When L12 YPt3 (Pm-3m) is calculated with PBEsol, the formation energy is -0.99 eV/atom. Measurements on YPt3 (Pm-3m) find a formation enthalpy of -347.6 kJ/mol (direct synthesis calorimetry).
When Hf₃AlB₈ (P6/mmm) is calculated with r2SCAN, the formation energy is -0.77 eV/atom.
When SrSc₂F₈ (C2/m) is calculated with r2SCAN, the formation energy is -4.26 eV/atom.
When MgP4 (P21/c) is calculated with r2SCAN, the formation energy is -0.40 eV/atom.
We ran r2SCAN0 on YHfF₇ (P2₁) and found that its formation energy is -4.37 eV/atom.
When Rh2Se3 (Pbcn) is calculated with r2SCAN, the formation energy is -0.51 eV/atom.
When PdAsSe (P2₁3) is calculated with r2SCAN, the formation energy is -0.38 eV/atom.
When Hf₉Mo₄Co (P6₃/mmc) is calculated with r2SCAN, the formation energy is -0.15 eV/atom.
We ran r2SCAN on In3SnO6 (R-3) and found that its formation energy is -1.70 eV/atom.
When CuAl2-type FeSn₂ is calculated with r2SCAN, the formation energy is 0.12 eV/atom.
We ran r2SCAN+U on BaCo₂(AsO₄)₂ (R3̄) and found that its formation energy is -1.86 eV/atom.
When tetragonal zircon BiVO4 (I41/amd) is calculated with r2SCAN, the formation energy is -2.12 eV/atom.
We ran r2SCAN+rVV10 on ZrCo₃B₂ (P6/mmm) and found that its formation energy is -0.49 eV/atom.
When NiPdTe (P4/nmm) is calculated with r2SCAN, the formation energy is -0.17 eV/atom.
We ran r2SCAN on Tl₃Pb (P6₃/mmc) and found that its formation energy is 0.01 eV/atom.
We ran HSE06 on Sr₆ZrO₈ (Fm3̄m) and found that its formation energy is -2.97 eV/atom.
When ZnAlBS₄ (I4̄) is calculated with r2SCAN, the formation energy is -0.89 eV/atom.
When β-Li3TaO4 (C2/c) is calculated with r2SCAN, the formation energy is -2.71 eV/atom.
When Sb2S3 (Fd-3m) is calculated with HSE06+D3, the formation energy is -0.13 eV/atom. When Sb2S3 (amorphous) is measured, the formation enthalpy is -35.2 kcal/mol, or -0.305 eV/atom (298 K, orange form).
When La₄ZnTe₃ (Cmmm) is calculated with r2SCAN+rVV10, the formation energy is -1.43 eV/atom.
We ran r2SCAN+rVV10 on CrAsS3 (P-1) and found that its formation energy is -0.55 eV/atom.
When CuMnVO₄ (Cmcm) is calculated with r2SCAN+U, the formation energy is -1.94 eV/atom.
We ran r2SCAN+rVV10 on Cs₂AsTe₃ (P2₁/c) and found that its formation energy is -0.77 eV/atom.
We ran rev-vdW-DF2 on rhombohedral Al₄C₃ (R3̄m) and found that its formation energy is -0.18 eV/atom. Experimentally, Al4C3 (R-3m) has a formation enthalpy of -208.8 kJ/mol (298.15 K).